formula, space group, case, method, calculated band-gap energy [eV], measured
tetragonal AgMo, "P4/mmm, no. 123", -, AM05, 0.00, -
WC-type CMo, -, -, DFT (LDA), 0.00, "CMo (NaCl type, Fm-3m): band gap 0 eV (a metal, no gap)"
rhombohedral InN5Sc2Y2, "R3m, no. 160", -1.5% uniaxial strain along [0001], RPBE, 0.60, -
wurtzite AsIn, -, at 3 GPa, DFT-r2SCAN, 0.39, "AsIn (wurtzite, P63mc): band gap 0.44 eV (nanostructure, 300 K, polarized photocurrent spectroscopy)"
trigonal ordered In0.5Ga0.5N, "P3m1, no. 156", -, GW (G₀W₀@PBE), 0.78, "In0.5Ga0.5N (alloy, wurtzite, P63mc): band gap 1.75 eV (film, 295 K, optical absorption)"
rhombohedral AlGaIn2O6, "R3, no. 146", -3% biaxial strain in the (0001) plane, HSE06@PBE, 4.04, -
tetragonal AsGa6P5, "P-4m2, no. 115", -, DFT-PBEsol, 1.35, -
orthorhombic Al6CuRu5, "Cmmm, no. 65", -3.6% uniaxial strain along [001], rSCAN, 0.00, -
rhombohedral ordered In0.5Al0.5N, "R-3m, no. 166", -, DFT (LDA), 1.85, "In0.5Al0.5N (alloy, wurtzite, P63mc): optical gap 2.56 eV (film, sputtered on sapphire, degenerate n-type 10^20-10^21 cm-3, Burstein-Moss shifted)"
trigonal AlGaN4Sc2, "P3m1, no. 156", -, RPBE+SOC, 2.83, -
CdZnSSe, P3m1, +1.12% shear strain between [0001] and [11-20], DFT-PBE, 0.58, "Cd0.5Zn0.5S0.5Se0.5 (wurtzite, P63mc): band gap 2.45 eV (film, 300 K, optical transmission)"
GaAl2PAs2, Imm2, -, DFT (LDA), 1.33, -
orthorhombic NbPtRu5Ta, "Pmm2, no. 25", -, AM05, 0.00, -
Y2InGaO6, P-6m2, -2% biaxial strain in the (0001) plane, PBE0@PBE, 4.64, -
tetragonal F4IK, "I4/mcm, no. 140", -, DFT-r2SCAN, 3.45, -
trigonal CdSeTeZn, "P3m1, no. 156", +0.5% biaxial strain in the (0001) plane, DFT-HSE06, 0.49, -
InGa3N4, Pmn21, -, HSE06@PBE, 2.18, "In0.25Ga0.75N (alloy, wurtzite, P63mc): band gap 2.71 eV (film, spectroscopic ellipsometry)"
rhombohedral MgO6Sn2Zn, "R3, no. 146", -, DFT-PBEsol, 1.96, -
trigonal ordered Mg0.5Zn0.5O, "P3m1, no. 156", -, GW (G₀W₀@PBEsol), 3.59, Mg0.5Zn0.5O (alloy): band gap 4.5 eV (film)
MgCdZn3O5, R3m, -3% biaxial strain in the (10-10) plane, DFT (LDA), 0.35, -
tetragonal BaCaO6Zr2, "P4/mmm, no. 123", on the lattice of CaPbZr2O6, HSE06@PBE, 5.11, -
hexagonal NiSb, "P6_3/mmc, no. 194", started as wurtzite, DFT (LDA), 0.00, -
Ga-II, "I-43d, no. 220", -, DFT-r2SCAN, 0.00, "Ga (Cmce): band gap 0 eV (a metal, no gap)"
rhombohedral AlGa3O8Zn2, "R-3m, no. 166", -1.5% biaxial strain in the (0001) plane, DFT-PBE, 2.94, -
LiHfZr2, Pmm2, at 6 GPa, DFT-r2SCAN, 0.00, -
RbAu3Se2, P-3m1, +0.75% uniaxial strain along [0001], GLLB-SC, 3.55, -
tetragonal BSW4, "I-4m2, no. 119", -, DFT-PBE, 0.00, -
orthorhombic HfO4Sn, "Cmmm, no. 65", +2.4% uniaxial strain along [001], DFT-PBEsol, 2.18, -
orthorhombic CoRhRuTa, "Pmmm, no. 47", -, DFT (LDA), 0.00, -
ScInGaN3, Imm2, -, PBEsol0, 2.75, -
Co3Mn2S2, R-3m, -3% biaxial strain in the (0001) plane, DFT-PBEsol, 0.00, -
orthorhombic ordered Hf0.75Ti0.25C, "Pmmm, no. 47", +2% biaxial strain in the (001) plane, DFT-PBEsol, 0.00, -